r²SCAN predicts that orthorhombic ErVO3 (Pnma) has a mass per unit volume of 8.05 g/cm³ and an energy relative to competing phases of -35 meV per atom. r²SCAN gives neutral Vac_In in rhombohedral Mn5Pd10In4Sb (R-3m) (In-rich) a formation energy of 2.29 eV. r²SCAN predicts that Ra3Sc2O6 (I4/mmm) has a magnetic moment per atom of 0.00 μB per atom. r²SCAN predicts that NaRe2O6 (P4/mmm) has a rigidity modulus of 122 GPa and a modulus of elasticity of 315 GPa. r²SCAN predicts that the (100) surface of Pd5Se2 (C2/c) has a work function Φ of 5.04 eV. r²SCAN gives the (001) surface of Mg (Fm-3m) a surface energy of 0.79 J/m^2. Measurements on Mg (P63/mmc) find a mean surface energy of 0.79 J/m². r²SCAN gives a (102) slab of orthorhombic SrZr2N3 (Pnma) a surface energy of 0.79 J/m^2. r²SCAN+rVV10 gives a (411) slab of cubic Tl3NbTe4 (I-43m) a surface energy of 0.31 J/m^2. r²SCAN predicts that a (110) slab of tetragonal Sc4TiCo5 (P4/mmm) (remark: on (110), C next to Co and Sc, H to Co) has an Ea(CH4* dissociation, r2SCAN) of 0.62 eV, a r2SCAN activation energy for CH4 dissociation from the gas phase of 0.436 eV and a r2SCAN transition-state energy for CH4 dissociation of 0.44 eV. r²SCAN predicts that a (111) slab of tetragonal RuBe2Zn (P4/mmm) has a surface energy of 1.85 J/m^2. r²SCAN+rVV10 predicts that a (01-1) slab of triclinic CsBa3Ga5Se10Cl2 (P1) has a surface energy of 0.47 J/m^2. r²SCAN with spin-orbit coupling predicts that rock-salt SrTe (Fm-3m) has a r2SCAN+SOC band gap of 1.85 eV. When it is measured, the smallest direct gap is 3.6 eV (optical spectroscopy). HSE predicts that Cu8GeS6 (Pmn21) has a calculated energy gap of 1.87 eV. r²SCAN gives the (10-10) surface of Lu3Hg5Tl (P63/mcm) (remark: on the LuHg2 side of (10−10), next to Lu) an Ea(H2* dissociation, r2SCAN) of 0.41 eV, a r2SCAN activation energy for H2 dissociation from the gas phase of 0.196 eV and a r2SCAN transition-state energy for H2 dissociation of 0.20 eV. r²SCAN predicts that monoclinic lanthanum dititanate has a mean atomic volume of 12.7 Å^3/atom. In the lab, La2Ti2O7 (P21) shows a volume of 12.65 Å³/atom (diffraction). r²SCAN+rVV10 gives a (10-11) slab of hexagonal Laves phase YOs2 a surface energy of 2.59 J/m^2. r²SCAN gives a (012) slab of monoclinic Zr2AlGe (P21/m) a surface energy of 1.66 J/m^2. r²SCAN predicts that Zr3InN (Pm-3m) has an E_f of -0.96 eV atom⁻¹. GGA-PBEsol gives a (001) slab of monoclinic Hf3NiGe3 (C2/m) (no spin) a work function Φ of 4.03 eV. GGA-PBEsol gives cubic Y4Ge3 (I-43d) a mass per unit volume of 5.71 g/cm³, an energy relative to competing phases of -10 meV per atom and a D(EF) of 0.09 per eV per atom. r²SCAN predicts that neutral Vac_N in tetragonal YZr4N4 (I4/m) (N-rich) has a formation energy of 3.98 eV. HSE gives BaHCl (P4/nmm) a calculated direct band gap of 4.52 eV and a calculated band-gap energy (incl. SOC) of 4.51 eV. r²SCAN predicts that triclinic FeTi16Sn3O40 (P1) has a rigidity modulus of 96 GPa and a modulus of elasticity of 248 GPa. r²SCAN+rVV10 gives a (110) slab of triclinic Hg8Zn3NiTe12 (P1) (remark: may be polar) a surface energy of 0.38 J/m^2. GGA-PBEsol gives cubic MgRu2Sb (Fm-3m) a rigidity modulus of 104 GPa and a modulus of elasticity of 263 GPa. r²SCAN, against HSE06's band edges gives Ag on Sn's site in TiSn7O16 (Immm) a donor transition level below the conduction band minimum of 2.27 eV, an acceptor ionisation energy (EA − EV) of 1.56 eV and an ionization energy of the deepest defect level, measured from the nearer band edge of 1.56 eV. r²SCANh predicts that tetragonal Zn16GeSi7O32 (I-4) has a magnetic moment per atom of 0.00 μB per atom. the study of a defect (r²SCAN, against HSE06's band edges) gives interstitial Ni in Cu2HgGeSe2S2 (C2) a ΔEf of the defect at midgap under optimal growth conditions for its formation of 1.58 eV and an interstitial formation energy at mid-gap (elemental reference) of 1.05 eV. r²SCAN predicts that Lu8Y7GaO24 (P-3m1) has an E_f of -3.63 eV atom⁻¹. r²SCAN+U predicts that ZnMnFe4O8 (F-43m) has a rigidity modulus of 70 GPa and a modulus of elasticity of 185 GPa. r²SCAN predicts that a (102) slab of tetragonal MgHgZn2Se4 (I-42m) has an ionization potential of 6.00 eV. r²SCAN predicts that the (11-1) surface of Mg15CdGa8P8N32 (P1) has a surface energy of 1.55 J/m^2.